DFT results

With MACE-MPA-0 (machine-learned potential), we obtain for cubic perovskite GeTiO₃ (at 3 GPa) a volume of 11.6 Å³/atom.

With PET-OMat-S (machine-learned potential), we obtain for Pb₄SSeTe₂ (C2/m, no. 12) (-1.5% uniaxial strain along [100]) a volume of 31.7 Å³/atom.

With MACE-MPA-0 (machine-learned potential), we obtain for CdCuO₂ (P3m1, no. 156) a volume of 14.2 Å³/atom.

Calculations on La₂InAl₂Sb (Imm2, no. 44) (-1% biaxial strain in the (001) plane) with r2SCAN yield a volume of 26.8 Å³/atom.

With MACE-MPA-0 (machine-learned potential), we obtain for LiCoF4 (P21/c) (+2% uniaxial strain along [100]) (remark: not the ground state) a volume of 11.9 Å³/atom. In the lab, unstrained LiCoF4 (P21/c) shows a volume of 10.65 Å³/atom (diffraction).

With optB88-vdW, we obtain for rocksalt zirconium(III) nitride (Fm3̄m, no. 225) (at 10 GPa) a volume of 11.8 Å³/atom. As measured, ZrN (Fm-3m) at ambient pressure has a volume of 11.99 Å³/atom (diffraction).

Calculations on SrCaTi₂O₆ (P4/mmm, no. 123) (at 8 GPa) with PET-OMat-S (machine-learned potential) yield a volume of 11.5 Å³/atom.

Calculations on LiRh (P6̄m2, no. 187) (-2% biaxial strain in the (0001) plane) with r2SCAN yield a volume of 12.6 Å³/atom.

With PBE, we obtain for TmFe12C6 (R-3m) a volume of 9.4 Å³/atom.

With PBEsol, we obtain for CdAlGaS₄ (I4̄, no. 82) (-2% biaxial strain in the (110) plane) a volume of 21.6 Å³/atom.

With SevenNet-l3i5 (machine-learned potential), we obtain for R-diniobium pentoxide a volume of 14.7 Å³/atom. When it is measured, the volume is 14.64 Å³/atom (diffraction).

Calculations on LiSnO₃ (P4mm, no. 99) with SevenNet-0 (machine-learned potential) yield a volume of 13.7 Å³/atom.

Calculations on W2MoGe2Si4 (Cm) (-1.5% uniaxial strain along [010]) with MACE-MPA-0 (machine-learned potential) yield a volume of 14.0 Å³/atom.

With MACE-MPA-0 (machine-learned potential), we obtain for HfGeO4 (Pmmn) (remark: doubtful: it relaxed to a cell whose proportions differ from the given one's by over 8%) a volume of 11.2 Å³/atom. When HfGeO4 (I41/a) is measured, the volume is 10.34 Å³/atom (diffraction).

Calculations on InGa₂As₃ (Pm, no. 6) (Pm order with 50% unlike pairs) with r2SCAN yield a volume of 24.6 Å³/atom.

Calculations on silver sulfoiodide (R32, no. 155) with PET-OMAD-S+D3(BJ) (machine-learned potential) yield a volume of 22.0 Å³/atom. When Ag3SI (R3) is measured, the volume is 23.27 Å³/atom (diffraction).

With PBE, we obtain for Cd₃Mg (R3̄m, no. 166) a volume of 22.3 Å³/atom. In experiments on Cd3Mg (P63/mmc), the volume is 21.22 Å³/atom (diffraction).

With SevenNet-0+D3(BJ) (machine-learned potential), we obtain for discandium trisulfide (C2/m, no. 12) (-1% uniaxial strain along [010]) a volume of 20.3 Å³/atom.

With PET-OMat-S (machine-learned potential), we obtain for Sr₂HfMnO₆ (P4/mmm, no. 123) (-2% uniaxial strain along [001]) (remark: not the ground state) a volume of 12.9 Å³/atom.

Calculations on Al₄C₂Ge (R3m, no. 160) (at 3 GPa) with r2SCAN yield a volume of 13.9 Å³/atom.

With PET-OMAD-S (machine-learned potential), we obtain for SnSi₂O₆ (C2, no. 5) (-2% uniaxial strain along [100]) a volume of 14.0 Å³/atom.

Calculations on rocksalt zinc monoxide (Fm3̄m, no. 225) (-2% biaxial strain in the (110) plane) with rigid-ion Morse (force field) yield a volume of 8.8 Å³/atom. As measured, unstrained ZnO (P63mc) has a volume of 11.90 Å³/atom (293 K, diffraction).

With PBEsol, we obtain for maricite-type sodium manganese orthophosphate (-0.5% biaxial strain in the (100) plane) (remark: not the ground state) a volume of 11.7 Å³/atom. In experiments on unstrained NaMnPO4 (Pnma), the volume is 11.46 Å³/atom (diffraction).

With CHGNet 0.3.0+D3(BJ) (machine-learned potential), we obtain for monoclinic GaAlO₃ a volume of 10.2 Å³/atom.

With PET-OMat-S (machine-learned potential), we obtain for α-manganese monotelluride (-3% uniaxial strain along [0001]) (remark: doubtful: it relaxed to a cell whose proportions differ from the given one's by over 8%) a volume of 22.9 Å³/atom. When unstrained MnTe (P63/mmc) is measured, the volume is 25.08 Å³/atom (diffraction).

With PBEsol, we obtain for ScGe₂NbO₈ (I4̄, no. 82) (-1% uniaxial strain along [001]) a volume of 9.9 Å³/atom.

With PBE, we obtain for B1 magnesium monoxide (at 3 GPa) a volume of 9.4 Å³/atom. When MgO (Fm-3m) at ambient pressure is measured, the volume is 9.44 Å³/atom (diffraction).

Calculations on KRbCd₂O₃ (R3̄m, no. 166) (at 1 GPa) with r2SCAN yield a volume of 25.3 Å³/atom.

With r2SCAN+rVV10, we obtain for lithium aluminum iodide (P4̄m2, no. 115) a volume of 33.9 Å³/atom.

With PBEsol, we obtain for B4P2AsSb (Cm) a volume of 13.5 Å³/atom.

With PBE, we obtain for CdGeS₂ (I4/mcm, no. 140) a volume of 30.4 Å³/atom.

With r2SCAN, we obtain for high quartz (silicon(IV) oxide) (-1% biaxial strain in the (11-20) plane) a volume of 13.5 Å³/atom. Measurements on unstrained SiO2 (P6222) find a volume of 13.23 Å³/atom (diffraction).